compound & space group & measured & functional & result \\
\hline
SnGeSi4N8 & Pm & - & PBEsol & direction-averaged hole mass mh (harmonic mean) 1.307 m_e \\
4H diamond (C) & - & C (Fd-3m): smallest direct gap 7.3 eV (ultraviolet reflectance with Kramers-Kronig analysis) & WC & computed smallest valence-to-conduction band gap at the same k-point 5.261 eV \\